We ran BEEF-vdW on ordered W0.25Mo0.75C (space group #187) and found that its density of states within about 0.2 eV of the Fermi level is 0.215 states/eV per atom.
We ran HSE06 hybrid DFT on CuMnAs (space group P4/nmm) (-3% biaxial strain in the (001) plane, other dimensions held) (remark: not the ground state; doubtful: it relaxed to a cell whose proportions differ from the given one's by over 8%) and found that its density of states within about 0.2 eV of the Fermi level is 0.203 states/eV per atom, its spin polarisation near the Fermi level is -8.72 %, its largest spin moment on one atom is 4.472 μB, its energy relative to the unstrained cell is 18.77 meV/atom and its mean in-plane stress, positive in tension is -6.582 GPa. When CuMnAs (tetragonal Cu2Sb type, P4/nmm) is measured, the ordered moment is 3.6 μB (film, for Mn, 300 K, neutron diffraction).
When MnMo4 (space group #166) is calculated with GGA-PBEsol (remark: not the ground state), the density of states within about 0.2 eV of the Fermi level is 1.110 states/eV per atom, the spin polarisation near the Fermi level is 36.06 %, the shear modulus (Hill average) is 110.9 GPa, the Young's modulus (Hill average) is 284.6 GPa, the elastic constant C11 is 351.8 GPa and the elastic constant C12 is 137.9 GPa.
We ran DFT-LDA on LaAl2Si2 (space group #164) (lattice fixed to that of MgAl2Si2) and found that its density of states within about 0.2 eV of the Fermi level is 0.349 states/eV per atom.
When Zr6CuAg (space group #200) is calculated with r2SCAN+SOC, the density of states within about 0.2 eV of the Fermi level is 1.219 states/eV per atom.
When LaTi2CoPd (space group #107) is calculated with vdW-DF-cx, the density of states within about 0.2 eV of the Fermi level is 0.790 states/eV per atom.
We ran HSE06 hybrid DFT on MgLaCd2 (space group #166) (lattice fixed to that of MgLaAg2) and found that its density of states within about 0.2 eV of the Fermi level is 0.463 states/eV per atom and its mean Fermi velocity is 6.692 10⁵ m/s.
When MgRh2NiC (space group P4/mmm) (-0.8% biaxial strain in the (110) plane) is calculated with HISS, the density of states within about 0.2 eV of the Fermi level is 0.075 states/eV per atom, the energy relative to the unstrained cell is 1.953 meV/atom and the mean in-plane stress, positive in tension is -3.297 GPa.
We ran DFT-LDA on VTa3CN3 (space group #156) (lattice fixed to that of VW3CN3) and found that its density of states within about 0.2 eV of the Fermi level is 0.381 states/eV per atom.
When AuCu2Zn (space group #47) is calculated with r2SCAN meta-GGA (remark: doubtful: the average over energy may be far from the value at the Fermi level itself, and can even change the other way), the density of states within about 0.2 eV of the Fermi level is 0.280 states/eV per atom.
We ran GGA-PBEsol on CaMgIn (space group #129) and found that its density of states within about 0.2 eV of the Fermi level is 0.443 states/eV per atom.
When FeOsRhGe (space group #216) is calculated with MS-PBEl, the density of states within about 0.2 eV of the Fermi level is 0.556 states/eV per atom, the mean Fermi velocity is 2.992 10⁵ m/s, the spin polarisation near the Fermi level is -47.38 % and the largest spin moment on one atom is 3.163 μB.
When Ni5Li (space group #123) is calculated with HSE06 hybrid DFT, the density of states within about 0.2 eV of the Fermi level is 0.399 states/eV per atom, the spin polarisation near the Fermi level is -47.64 % and the largest spin moment on one atom is 1.058 μB.
When BaAgI5Br (space group P1) is calculated with r2SCAN meta-GGA (remark: doubtful: the average over energy may be far from the value at the Fermi level itself, and can even change the other way), the density of states within about 0.2 eV of the Fermi level is 0.580 states/eV per atom.
When D022 TaNi3 is calculated with BEEF-vdW, the density of states within about 0.2 eV of the Fermi level is 0.388 states/eV per atom and the mean Fermi velocity is 4.300 10⁵ m/s.
We ran BEEF-vdW on W3NbRh2 (space group Fmm2) and found that its density of states within about 0.2 eV of the Fermi level is 1.042 states/eV per atom.